Simulation summary

orthorhombic Ge$_{3}$Y (Cmcm) was studied in DFT-r2SCAN, where its bulk modulus K equals 81 GPa.
orthorhombic CuDyRh (Imma) was studied in DFT-r2SCAN, where its enthalpy of formation equals -0.62 eV/atom.
Within r2SCAN+rVV10, Ca8Tm4CuGa4Se20 (P1) (no spin) is found to have a crystal density of 5.41 g cm⁻³ and a DOS at the Fermi level of 0.098 per eV per atom.
a (011)-oriented orthorhombic Ga$_{7}$LiSr$_{2}$ surface (C222) was studied in DFT-r2SCAN (remark: on (011), next to Ga, Li and Sr), where its adsorption energy ΔE$_{ads}$ of H$_{2}$ dissociated into neighboring fragments, calculated with r2SCAN equals -0.80 eV.
Within r2SCAN+rVV10, tetragonal B$_{4}$Sr (P4/mbm) (non-spin-polarized) is found to have an enthalpy of formation of -0.40 eV/atom.
a (112)-oriented monoclinic Au$_{4}$Ca$_{3}$In$_{7}$ surface (C2/m) was studied in RPBE, where its RPBE adsorption energy of N equals 0.80 eV.
monoclinic N$_{3}$WY (C2/c) was studied in DFT-r2SCAN, where its crystal density equals 6.88 g cm⁻³, its energy relative to the most stable decomposition products equals 16 meV atom⁻¹ and its cohesive energy of the solid equals 6.49 eV/atom.
Within DFT-PBEsol, MgV47N24 (Cm) is found to have a modulus of rigidity (G) of 153 GPa and an E-modulus of 389 GPa.
Within derived from r2SCAN, and from the RPA on the lowest face (on RPBE's orbitals, with r2SCAN's relaxation), cubic GeV$_{7}$ (Pm$\bar{3}$) is found to have a shear modulus–atomic spacing product normalised to the RPA surface energy γ$_{RPA}$ of 8.1.
Within r2SCAN+rVV10, a (110)-oriented tetragonal As$_{16}$Cd$_{4}$In$_{7}$NiSn$_{4}$ surface (I$\bar{4}$) is found to have a surface energy σ of 0.88 J/m2.
orthorhombic O$_{24}$RuSn$_{11}$ (Pmmm) was studied in DFT-r2SCAN, where its enthalpy of formation equals -1.80 eV/atom.
monoclinic ordered In$_{0.25}$Ga$_{0.75}$N (Cm) was studied in a search for surface states (r2SCAN+rVV10) (remark: may differ on a face or cut of like energy), where its calculated energy depth to which empty surface states extend into the bandgap equals 0.21 eV, its calculated extension of filled surface states into the gap from the valence band edge equals 0.50 eV and its calculated total in-gap energy width of surface states equals 0.71 eV.
GdVO4 (I41/amd) (ion: H, by: interstitial, directions: 1) was studied in r2SCAN (on a learned potential's structures, which DFT didn't relax again where its forces were small, with any size correction from that potential's own relaxations), where its interstitial H migration barrier along the lowest-energy path equals 0.38 eV.
a (10$\bar{1}$2)-oriented hexagonal ordered Hf$_{0.75}$Zr$_{0.25}$N surface (P6$_{3}$/mmc) was studied in DFT-PBEsol, where its surface energy σ equals 2.19 J/m2.
Within DFT-r2SCAN, the (11-22) surface of Y2Pt3Cu (P63/mmc) is found to have a surface energy σ of 1.55 J/m2.
Within DFT-r2SCAN, BaPr2NiO5 (Immm) is found to have a modulus of rigidity (G) of 60 GPa and an E-modulus of 155 GPa.
costibite CoSbS (Pmn21) was studied in r2SCAN+rVV10, where its crystal density equals 7.00 g cm⁻³, its energy relative to the most stable decomposition products equals 13 meV atom⁻¹, its cohesive energy of the solid equals 4.01 eV/atom and its DOS at the Fermi level equals 0.05 per eV per atom. Experiment gives CoSbS (Pmn21) a density of 6.87 g/cm³ (marcasite type, 298 K, ordered, mineral costibite, X-ray density).
orthorhombic Cu$_{2}$HfPd (Pmmn) was studied in DFT-r2SCAN, where its enthalpy of formation equals -0.40 eV/atom.
Within DFT-r2SCAN, a (001)-oriented tetragonal MgN$_{5}$Zr$_{4}$ surface (I4/m) (remark: on (001), N next to Zr, H to N) is found to have an adsorption energy ΔE$_{ads}$ of NH$_{3}$ dissociated into neighboring fragments, calculated with r2SCAN of -0.27 eV.
tetragonal La$_{4}$OSb$_{2}$ (I4/mmm) was studied in r2SCAN+rVV10, where its elongation of the Wulff shape equals 1, its ECS flatness equals 1.24, its weighted surface energy γ̄ (Wulff shape) equals 0.81 J/m2, its energy of formation for a particle 5 nanometres in size equals -1.555 eV/atom, its equilibrium morphology sphericity equals 0.92 and its proportion of the equilibrium crystal habit covered by {001} faces equals 29.7 %.
half-Heusler ScAuSn (F-43m) was studied in DFT-r2SCAN, where its crystal density equals 8.55 g cm⁻³ and its cohesive energy of the solid equals 4.00 eV/atom.
Within AMSET (on r2SCAN's bands), Sr3Ga2As4 (C2/c) (light: sun, lifetime: 1, gap: HSE06, bands: semilocal) is found to have an electron drift mobility in the PV cell of 70.1 cm2/V·s and a μ$_{p}$ in the cell of 77.6 cm2/V·s.
Within r2SCAN+rVV10, triclinic AgCd$_{2}$Li$_{9}$ (P$\bar{1}$) is found to have a modulus of rigidity (G) of 13 GPa and an E-modulus of 32 GPa.
Within r2SCAN+rVV10, a neutral vacancy on the mercury sublattice in monoclinic Hg$_{2}$MgTe$_{3}$ (Cc) (Hg-rich growth conditions) is found to have a formation energy of 1.75 eV.
Within r2SCAN+U, MgMnGeO4 (P4122) is found to have a bulk modulus K of 166 GPa.
Within r2SCAN+rVV10, interstitial Zn in In7AlP8 (F-43m) (remark: may include the filling of a band) is found to have a single-atom zinc binding energy in the host of -2.63 eV and a voltage on addition of one Zn atom of -1.31 V.
Within HSE06 with spin-orbit coupling where it matters, at 300 K, orthorhombic Ag$_{2}$S$_{4}$SiSr (I222) is found to have a density of states effective mass of holes calculated with the HSE06 hybrid functional of 0.43 m_0.
Hf5NiPb3 (P63/mcm) was studied in r2SCAN+rVV10, where its V/N equals 20.8 Å³/atom.
Within r2SCAN+rVV10, orthorhombic ordered Hf$_{0.5}$Ti$_{0.5}$O$_{2}$ (P2$_{1}$2$_{1}$2) is found to have an enthalpy of formation of -3.58 eV/atom. In the lab, HfTiO4 (orthorhombic alpha-PbO2 type, disordered, Pbcn) shows a formation enthalpy of -2034 kJ/mol (powder, 298 K, oxide-melt solution calorimetry with tabulated oxide enthalpies).
The sulfur interstitial in trigonal AlGa$_{6}$La$_{2}$ (P$\bar{3}$m1) was studied in DFT-r2SCAN, where its single-atom sulfur binding energy in the host equals -0.06 eV, its effective volume of one added sulfur atom equals 28.3 Å3 and its S-induced change in net cell magnetic moment (one atom added) equals 0.00 μB.
Within r2SCAN+rVV10, orthorhombic ClLaTe (Pnma) is found to have a magnetic moment per atom of 0.00 μB/atom.
Within r2SCAN+rVV10, a (113)-oriented tetragonal Ag$_{5}$Ba$_{2}$Sn$_{3}$ surface (P4mm) is found to have a surface energy σ of 0.83 J/m2.